First-principles data

| Compound | Space group | Case | observed | Functional | Mean lattice thermal conductivity at 300 K by the Boltzmann equation in a learned potential [W/(m K)] | Lattice thermal conductivity in its best direction at 300 K by the Boltzmann equation in a learned potential [W/(m K)] | Lattice thermal conductivity in its worst direction at 300 K by the Boltzmann equation in a learned potential [W/(m K)] | Ratio of the best direction's lattice thermal conductivity to the worst's at 300 K by the Boltzmann equation in a learned potential | Mean lattice thermal conductivity with one isotope of each element at 300 K by the Boltzmann equation in a learned potential [W/(m K)] | Mean width of the phonons, as a share of their frequency, at 300 K by the Boltzmann equation in a learned potential [%] |
|---|---|---|---|---|---|---|---|---|---|---|
| CuCoO$_2$ delafossite | - | temperature: 300 | - | Boltzmann equation in PET-MAD, on a structure that the potential relaxed and DFT didn't | 101.25 | 102.06 | 99.63 | 1.02 | 103.96 | 1.5 |
| CaMg$_2$Bi$_2$ | P$\bar{3}$m1, #164 | temperature: 300 | thermal conductivity 2.91 W/(m K) (polycrystal, 295 K, less the electrons' part, measured total less Wiedemann-Franz electronic part) | Boltzmann equation in PET-MAD (on a structure that the potential relaxed and DFT didn't) | 3.90 | 3.90 | 3.70 | 1.05 | 3.90 | 1.7 |
| TlLaSe4 | P4/n | temperature: 300 | - | Boltzmann equation in PET-MAD, on a structure that the potential relaxed and DFT didn't | 0.69 | 0.84 | 0.39 | 2.18 | 0.70 | 4.5 |
| NaLiSiS$_3$ | P2$_1$/c, #14 | temperature: 300 | - | Boltzmann equation in PET-MAD, on a structure that the potential relaxed and DFT didn't | 1.13 | 1.24 | 1.03 | 1.20 | 1.14 | 4.3 |
| Cu$_5$AuV$_2$S$_8$ | P$\bar{4}$2m, #111 | temperature: 300 | - | Boltzmann equation in PET-OMat, on a structure that the potential relaxed and DFT didn't | 2.12 | 2.67 | 1.03 | 2.61 | 2.14 | 4.2 |
| Rb$_2$Al$_2$B$_2$O$_7$ | P312, #149 | temperature: 300 | - | Boltzmann equation in PET-MAD, on a structure that the potential relaxed and DFT didn't | 0.97 | 1.02 | 0.87 | 1.17 | 0.98 | 5.7 |
| MgBr2 | Pnnm | temperature: 300 | - | Boltzmann equation in PET-MAD, on a structure that the potential relaxed and DFT didn't | 2.18 | 2.95 | 1.73 | 1.71 | 2.21 | 3.9 |
| Hg$_2$CdTe$_2$Br$_2$ | I2$_1$2$_1$2$_1$, #24 | temperature: 300 | - | Boltzmann equation in PET-MAD, on a structure that the potential relaxed and DFT didn't | 0.28 | 0.30 | 0.24 | 1.28 | 0.28 | 6.4 |
| Ca3MgSi2 | P21/m | temperature: 300 | - | Boltzmann equation in PET-MAD (on a structure that the potential relaxed and DFT didn't) | 3.00 | 3.30 | 2.60 | 1.29 | 3.00 | 1.7 |
| marcasite-type OsP2 | Pnnm | temperature: 300 | - | Boltzmann equation in PET-OMAD (on a structure that the potential relaxed and DFT didn't) | 34.90 | 40.30 | 28.7 | 1.41 | 35.40 | 0.6 |
| CaAsN | Pnma, #62 | temperature: 300 | - | Boltzmann equation in PET-MAD, on a structure that the potential relaxed and DFT didn't | 2.81 | 3.61 | 2.38 | 1.52 | 2.82 | 3.3 |
| CuNbSe$_2$ | P6$_3$mc, #186 | temperature: 300 | - | Boltzmann equation in PET-OMAD (on a structure that the potential relaxed and DFT didn't) | 4.10 | 4.40 | 3.40 | 1.31 | 4.10 | 3.7 |
| ZnBr$_2$ | P3$_1$21, #152 | temperature: 300 | - | Boltzmann equation in PET-MAD, on a structure that the potential relaxed and DFT didn't | 0.37 | 0.56 | 0.28 | 1.98 | 0.38 | 7.2 |
| K$_2$Cu$_2$Sn$_3$Se$_8$ | C2/m, #12 | temperature: 300 | - | Boltzmann equation in PET-MAD, on a structure that the potential relaxed and DFT didn't | 1.67 | 2.29 | 0.58 | 3.95 | 1.68 | 2.7 |
| Rb$_2$S | Fm$\bar{3}$m, #225 | temperature: 300 | - | Boltzmann equation in PET-MAD, on a structure that the potential relaxed and DFT didn't | 2.99 | 2.99 | 2.99 | 1.00 | 3.01 | 4.9 |
| Dy$_2$Ge$_2$O$_7$ | P2$_1$/c, #14 | temperature: 300 | - | Boltzmann equation in PET-OMat, on a structure that the potential relaxed and DFT didn't | 1.56 | 1.80 | 1.40 | 1.29 | 1.56 | 3.3 |